crystal & space group & case & theory & remark & result & observed \\
\hline
(Mg, Si)-codoped w-AlN with Mg on 8.33% and Si on 8.33% of cation sites & - & (0001) film at 0% biaxial strain, one quasi-random Al40Mg4Si4N48 cell & LDA & not checked against measurements & cell parameter a 3.094 Å; c lattice parameter 4.953 Å & - \\
180° DW on (11-20) in wurtzite-type Zn$_{0.583}$Mg$_{0.417}$O & - & the armchair inversion boundary, one random arrangement of 240 sites & r2SCAN+rVV10 & - & cell length a (monodomain) 3.242 Å; single-domain lattice constant c 5.146 Å & - \\
cubic Li$_{2}$PtGa & F-43m & - & PBEsol & - & unit-cell edge length a 5.989 Å & a = 6.069 Å (diffraction) \\
perovskite SrSnO3 & - & (110) film at 0% biaxial strain, space group Pnma, pseudocubic axes a ≤ b & r2SCAN+rVV10 & not checked against measurements; functionals give different space groups & lattice parameter along the a axis 4.035 Å; lattice parameter b 4.040 Å; unit cell parameter c 4.037 Å; V$_{cell}$/Z 65.81 Å3; average cation–anion–cation bond angle between linked octahedra 158.0 ° & - \\
Mg-Si codoped zincblende AlN with 4.17% and 4.17% of the cations replaced, respectively & - & stress-free, one quasi-random Al44Mg2Si2N48 cell & LDA & not checked against measurements & cell parameter a 4.346 Å & - \\
perovskite CaTiO3 with 6 Sn for Ti in 8 formula units & - & one quasi-random cell, stress-free, space group P21, pseudocubic axes a ≤ b ≤ c & PBEsol & not checked against measurements & lattice parameter along the a axis 3.917 Å; lattice parameter b 3.918 Å; unit cell parameter c 3.920 Å; V$_{cell}$/Z 60.13 Å3; average cation–anion–cation bond angle between linked octahedra 147.1 °; maximum deviation from 90° of the angles between lattice vectors 1.7 ° & - \\
h-BN-like AlN with 12.5% Hf and 4.17% compensating vacancies on the cation sublattice, constrained to be planar & - & stress-free, one quasi-random Al40Hf6N48 cell & r2SCAN+rVV10 & not checked against measurements & cell parameter a 3.345 Å; c lattice parameter 4.237 Å & - \\
wz-ZnO with a cation-site Ca concentration of 33.3% & - & stress-free, one quasi-random Zn32Ca16O48 cell & PBEsol & not checked against measurements & cell parameter a 3.416 Å; c lattice parameter 5.235 Å & - \\
cubic NiAl & Pm-3m & - & r2SCAN & - & unit-cell edge length a 2.862 Å & a = 2.88 Å (B2, kappa-iii precipitate in cast nickel-aluminium bronze) \\
orthorhombic Pca2_1 HfO$_{2}$:Sc (6.25% of cation sites) with compensating vacancies on 1.56% and additional uncompensated vacancies on 1.56% of the O sites & - & stress-free, one quasi-random Hf30Sc2O62 cell & LDA & not checked against measurements & cell parameter a 5.171 Å; lattice constant b 4.972 Å; c lattice parameter 5.001 Å & - \\
polar orthorhombic (Pca21) HfO2 with Cr on 6.25% of the cation sites and compensating vacancies on 1.56% of the O sites & - & stress-free, one quasi-random Hf30Cr2O63 cell & PBEsol & not checked against measurements & cell parameter a 5.220 Å; lattice constant b 5.009 Å; c lattice parameter 5.026 Å & - \\
polar orthorhombic (Pca21) ZrO2 with La on 3.12% of the cation sites, Al on 3.12% of the cation sites and compensating vacancies on 1.56% of the O sites & - & stress-free, one quasi-random Zr30LaAlO63 cell & PBEsol & not checked against measurements & cell parameter a 5.256 Å; lattice constant b 5.040 Å; c lattice parameter 5.089 Å & - \\